First-principles data

compound, symmetry, functional, volume [Å³ per atom], observed
GaAlPAs, Pmc2_1, PBEsol, 21.5, -
intermetallic Ti3VCo8Sn4, Pm-3m, PBEsol, 13.4, -
HfZr2N4, I-42d, PBEsol, 15.4, -
Al4Sb3As, P-43m, rSCAN, 27.8, -
ZrHfSiGeO8, I-4, PBE, 10.3, -
In3NAsSb, P1, PBE, 26.1, -
fcc Ir, Fm-3m, PBEsol, 14.0, volume 14.15 Å³/atom (diffraction)
Ti2CN, R-3m, PBE, 9.9, -